Simulation summary

compound & space group & system & experiment & theory & remark & result \\
\hline
In2NP & P3m1 & (11-20) surface, 7.8 Å film & - & WC & - & E_surf 0.51 J/m² \\
K4OI2 & I4/mmm & (100) surface plane, 8.0 Å thick & - & PBE & - & ionization energy 2.92 eV \\
Ga3PO7 & R3m & neutral Li interstitial (Li_i), 33-site supercell, all Δμ = 0 relative to the elemental phases & - & SCAN & doubtful: it includes the strain energy of another functional's geometry & defect formation energy 0.86 eV \\
ordered Sn0.5Ge0.5O2 & Pnc2 & neutral Ge vacancy (V_Ge), 24-atom simulation cell & - & HSE06 & - & theoretical largest energy gap near the Fermi level 1.426 eV; theoretical gap between the highest occupied and lowest unoccupied levels 1.179 eV; net spin magnetic moment per cell 4 μB; largest local spin magnetic moment μ_spin 0.669 μB \\
GaAlO3 & R3c & (11-20) surface, 9.8 Å film & - & PBE+D3 & doubtful: it includes the strain energy of another functional's geometry & E_surf 2.07 J/m² \\
CoSb3 & Im-3 & neutral Sb vacancy (V_Sb), 32-atom simulation cell & - & mBJ & - & net spin magnetic moment per cell 1 μB; largest local spin magnetic moment μ_spin 0.814 μB \\
MgPt2In3 & R3m & - & - & r2SCAN & - & DOS near E_F (about ±0.4 eV) 0.359 states/eV per atom \\
TaNbMoWAs8 & Cm & - & - & r2SCAN & - & DOS near E_F (about ±0.4 eV) 0.309 states/eV per atom; energy relative to the composition-weighted average of TaNbW2As8 and TaNbMo2As8 in their Cm forms -0.748 meV atom⁻¹ \\
ordered PdGe0.5Si0.5 & Pmn2_1 & (100) surface plane, 3.5 Å thick & - & PBEsol & - & DOS near E_F (about ±0.2 eV) 0.422 states/eV per atom \\
CrS2 & I-42d & (110) surface plane, 5.4 Å thick & - & LDA & doubtful: the cells may differ in a second way, such as a distortion that only some of them made, so their differences needn't come from the stated change & average nearest-neighbor distance ⟨d_NN⟩ 2.247 Å; height difference between the highest and lowest nuclei in the film 2.946 Å; shortest nearest-neighbor distance 2.142 Å \\
ZrCoBi & F-43m & neutral Zr-on-Co antisite, 24-atom cell & - & r2SCAN & - & largest local spin magnetic moment μ_spin 1.238 μB \\
2H-WS2 & - & 2D form, 2-layer slab & - & PET-OMAD-S+D3(BJ) (machine-learned potential) & - & cleavage energy E_cl 0.95 J/m² \\
B1 SrS & - & Se-on-S substitution (Se_S), 1 of 27 replaced & undoped SrS (rock salt, Fm-3m): band gap = 4.3 eV (indirect) & r2SCAN+D3(BJ) & - & theoretical largest energy gap near the Fermi level 2.905 eV; theoretical gap between the highest occupied and lowest unoccupied levels 2.905 eV \\
B20 PtAl & P2_13 & - & - & PBE & - & average volume per atom 14.8 Å^3/atom \\
BN & Fmm2 & 2D form, 3-layer slab & - & rev-vdW-DF2 & - & average nearest-neighbor distance ⟨d_NN⟩ 1.449 Å; vertical distance between the top and bottom atoms 6.617 Å; mean interlayer d-spacing 3.308 Å \\
C54 TiSi2 & Fddd & (001) surface, 10.7 Å film & TiSi2 (Fddd): work function = 4.53 eV (photoemission in ultrahigh vacuum) & PBE & - & electron work function 3.68 eV \\